Computed values

CeRu2BP [Cmcm]
functional: PBEsol
ρ_calc: 8.482 g/cc
average nearest-neighbor distance: 2.184 Å
unit cell dimension a: 3.896 Å
cell length b: 10.98 Å
unit cell dimension c: 7.030 Å
mean Ce-site bond distance (CN = 4): 2.685 Å

Ag4SiGeS6 [P1], uniaxially strained by -1% along [100]
functional: PBEsol
effective mass of electrons: 0.15 mₑ

Ru5Au [P4/mmm], in the Pt5Au lattice
functional: PET-OMat-S (machine-learned potential)
C44: 69.80 GPa
Poisson's ratio νH in the Hill approximation: 0.273
polycrystalline P-wave velocity: 4.621 km/s
S-wave velocity of the polycrystalline material: 2.582 km/s
Debye temperature (elastic): 339.9 K

monoclinic wolframite-type CuWO4
functional: LDA+U
remark: not the ground state
net magnetization: 0.17 μ_B/atom

beta-Mn2V2O7 [C2/m], (001)-plane biaxial strain: -1.6%
functional: r²SCAN+SOC
net magnetization: 0.91 μ_B/atom

orthorhombic CaTiO3 [Pnma]
functional: rigid-ion Morse (force field)
incompressibility: 183 GPa
experiment: bulk modulus = 171 GPa (high-pressure diffraction)

LuMn2B6 [Immm]
functional: LAK
remark: doubtful: it includes the strain energy of another functional's geometry
E_f: -0.39 eV per atom

WN [Pnma]
functional: HSE06
N(E) within ~0.2 eV of EF: 0.250 states/eV per atom

Hf3Zr3FeSb2 [P-62m]
functional: PET-OMat-S (machine-learned potential)
C44: 72.10 GPa
Poisson's ratio νH in the Hill approximation: 0.283
polycrystalline P-wave velocity: 4.402 km/s
S-wave velocity of the polycrystalline material: 2.423 km/s
Debye temperature (elastic): 291.2 K

Pb3SnO [Pm-3m]
functional: r2SCAN
cell volume per atom: 25.7 Å3/atom

Mn2Co4AlSi [R-3m]
functional: PBEsol
N(E) within ~0.2 eV of EF: 0.363 states/eV per atom
spin polarization ratio near the Fermi energy: 98.65 %
GH: 118.2 GPa
VRH-averaged elastic modulus E: 302.8 GPa
C11: 420.7 GPa
C12: 151.7 GPa

C10H12Br2CuN4O2 [P-1], external pressure of 4 GPa
functional: r²SCAN+D3(BJ)-ATM
largest single-site spin moment (m_max): 0.551 μ_B

FeSi-type RuSi [P2_13]
functional: r2SCAN
theoretical VBM–CBM gap: 0.29 eV
experiment: band gap = 0.26 eV (electrical transport)

SeOCl2 [P21/m]
functional: HSE06+BSE
binding energy of the first direct exciton: 1.824 eV
optical gap (lowest bright exciton): 2.549 eV

FeIr6Cu [P4/mmm]
functional: PBEsol
ρ_calc: 19.59 g/cc
average nearest-neighbor distance: 2.654 Å
unit cell dimension a: 3.779 Å
unit cell dimension c: 7.555 Å
mean Ir-site bond distance (CN = 12): 2.672 Å

herzenbergite (SnS), (001)-plane biaxial strain: +1.6%
functional: LC-ωPBE
theoretical lowest direct bandgap: 5.986 eV
experiment: unstrained SnS (orthorhombic puckered-layer (Pmcn), Pnma): smallest direct gap = 1.28 eV (300 K, polarized reflection/transmission)

NaIBr2 [R-3m]
functional: SCAN
theoretical lowest direct bandgap: 1.677 eV

NaAlTe2 [P-3m1]
functional: r2SCAN
hole effective mass mh* harmonically averaged over directions: 0.385 mₑ
GH: 22.27 GPa
VRH-averaged elastic modulus E: 56.09 GPa
C11: 84.12 GPa
C12: 29.96 GPa

OCl2 [I41/amd], at 1 GPa
functional: HSE06+D3
effective mass of electrons: 1.20 mₑ

Sn3SeTe2 [I4/mmm]
functional: HSE06
remark: doubtful: it includes the strain energy of another functional's geometry
E_f: -0.29 eV per atom

Sc2BiS [R-3m]
functional: PBEsol
lowest optical-branch frequency at the BZ center (negative for an imaginary mode): 127.8 cm-1

Fe2In3 [P-3m1], (0001)-plane biaxial strain: +1%
functional: HSE06
N(E) within ~0.2 eV of EF: 0.253 states/eV per atom
spin polarization ratio near the Fermi energy: -8.52 %
largest single-site spin moment (m_max): 2.926 μ_B
strain energy: 2.034 meV atom⁻¹
average in-plane normal stress (+ tensile, − compressive): 1.598 GPa

AgCN [R3m]
functional: MACE-MPA-0+D3(BJ) (machine-learned potential)
C11: 8.00 GPa
C12: 7.49 GPa
C13: 13.56 GPa
C33: 395.0 GPa
C44: -2.28 GPa

Ag2GeS3 [Cc]
functional: PBEsol
remark: doubtful: the gap is so narrow that the bands may be inverted
effective mass of electrons: 0.08 mₑ

YScTl2Se4 [P2/m]
functional: r2SCAN
E_f: -1.54 eV per atom

C6H6Br2As2O [P-1]
functional: rVV10
remark: without LO-TO splitting
top zone-centre optical mode: 3091 cm-1

Sc2RuAu [Fm-3m]
functional: PET-MAD-S 1.6 (machine-learned potential)
polycrystalline P-wave velocity: 4.471 km/s
S-wave velocity of the polycrystalline material: 2.015 km/s
Debye temperature (elastic): 260.6 K

C14H14N4O6 [P-1], external pressure of 1.5 GPa
functional: HSE06+D3(BJ)
theoretical lowest direct bandgap: 3.519 eV

Ta4ReTe10 [Cm]
functional: PBEsol
remark: doubtful: it includes the strain energy of another functional's geometry
E_f: -0.32 eV per atom

Ti3V2Mn3 [Immm]
functional: MACE-MPA-0 (machine-learned potential)
lowest optical-branch frequency at the BZ center (negative for an imaginary mode): 107.9 cm-1

NiGe [C2/m]
functional: r²SCAN+rVV10
cell volume per atom: 13.1 Å3/atom
experiment: NiGe (Pnma): volume = 13.40 Å³/atom (diffraction)

C11b Cr2Al [I4/mmm], at 6 GPa
functional: PBEsol
N(E) within ~0.2 eV of EF: 0.842 states/eV per atom
Fermi velocity averaged over the Fermi surface: 2.766 10⁵ m/s